MS0 run on Y6Te2S (space group C2/m), on the lattice of In6Te2S finished: density of electronic states g(E) within roughly 0.2 eV on either side of the Fermi level = 0.829 states/eV per atom
PET-MAD-S 1.6 (machine-learned potential) run on Sb2O3 (space group Pccn) finished: mean atomic volume = 16.7 A^3/atom; vs experiment: volume = 16.50 Å³/atom (diffraction)
N12 run on BaIn4Sb2 (space group C2/m) (remark: doubtful: it relaxed to a cell whose proportions differ from the given one's by over 8%) finished: mean atomic volume = 29.7 A^3/atom
DFT-PBEsol run on hexagonal Ge4NdRh6 (space group P-6m2), 8 GPa finished: reflectivity at 589 nm = 52.77 %, optical constant n at 589 nm = 3.448, optical constant k at λ = 589 nm = 3.068, optical constant n at 193 nm = 1.892, optical constant k at λ = 193 nm = 2.027
DFT-PBEsol run on trigonal O6Ru2Sr (space group P-31m), -0.75% equibiaxial strain in (11-20) finished: theoretical band-gap energy = 0.00 eV; vs experiment: unstrained O6Ru2Sr (P-31m): band gap = 0.4 eV (single crystal, 10 K, Ru L3 RIXS)
WC run on Mg3ZnSe2Te2 (space group Pmm2) (remark: doubtful) finished: hole effective mass (harmonic mean over directions) = 0.358 m0
DFT-HSE06 run on La4Al2O (space group I4/mmm), on the lattice of La4In2O finished: compression modulus = 48 GPa
DFT (LDA) run on rhombohedral CaN2Zr (space group R-3m) finished: mean atomic volume = 12.8 A^3/atom
DFT (LDA) run on PuSb (space group Fm-3m), +0.75% biaxial strain in the (001) plane finished: mean atomic volume = 28.6 A^3/atom; vs experiment: unstrained PuSb (Fm-3m): volume = 30.15 Å³/atom (diffraction)
DFT-r2SCAN run on tetragonal Mg2Y3 (space group P4/mmm) finished: ΔEf = -0.10 eV atom⁻¹
WC run on pre-perovskite O3PbTi (space group I4/m) finished: theoretical minimum direct band gap = 2.261 eV
SCAN run on orthorhombic Ga2MoO8Sb (space group Cmmm) (remark: not the ground state) finished: maximum local spin moment = 0.873 Bohr magnetons
PET-OMAD-S (machine-learned potential) run on hexagonal AsBa2Cu2P (space group P-6m2), +3% equibiaxial strain in (10-10) finished: strain energy = 14.80 meV/atom, mean in-plane stress σ∥ (positive = tensile) = 3.121 GPa
PET-MAD-S 1.6 (machine-learned potential) run on Mg3Cd2HgTe6 (space group Cm), +3% uniaxial strain along [100] finished: mean atomic volume = 34.8 A^3/atom
DFT-PBEsol run on tetragonal C2FeLu (space group P4/nmm) finished: lattice parameter along the a axis = 3.402 Å, c-axis lattice parameter = 7.324 Å, crystal density = 9.986 g cm⁻³, mean nearest-neighbour distance = 1.800 Å
DFT-PBEsol run on cubic AlRh7 (space group Fm-3m) finished: density of electronic states g(E) within roughly 0.2 eV on either side of the Fermi level = 0.956 states/eV per atom, GH = 152.7 GPa, E_Hill = 386.4 GPa, elastic stiffness constant C11 = 413.0 GPa, elastic stiffness constant C12 = 205.2 GPa, elastic stiffness constant C44 = 197.6 GPa
RPA@r2SCAN run on tetragonal NNbTi (space group P4/nmm) finished: ΔEf = -1.13 eV atom⁻¹
HSE12 run on trigonal Bi4Sb2Se3 (space group P-3m1) finished: theoretical band-gap energy = 0.83 eV
DFT-r2SCAN run on CuTi2Te4 (space group C2/m) finished: ΔEf = -0.63 eV atom⁻¹
MS-B86bl run on orthorhombic AlCoIrNi (space group Pmmm) finished: magnetic moment = 0.49 μ_B/atom
DFT-PBEsol run on Hf2AuNiCu2In2 (space group P-4m2) finished: compression modulus = 148 GPa
OFR2 run on Rh6Pt (space group C2/m), +1.6% uniaxial strain along [010] finished: density of electronic states g(E) within roughly 0.2 eV on either side of the Fermi level = 1.421 states/eV per atom
SG4 run on rhombohedral Cd7SeTe7Zn (space group R3m), +2% equibiaxial strain in (0001) finished: theoretical minimum direct band gap = 0.439 eV
DFT-PBEsol run on tetragonal BeCdO4Si (space group I-4) finished: ΔEf = -2.39 eV atom⁻¹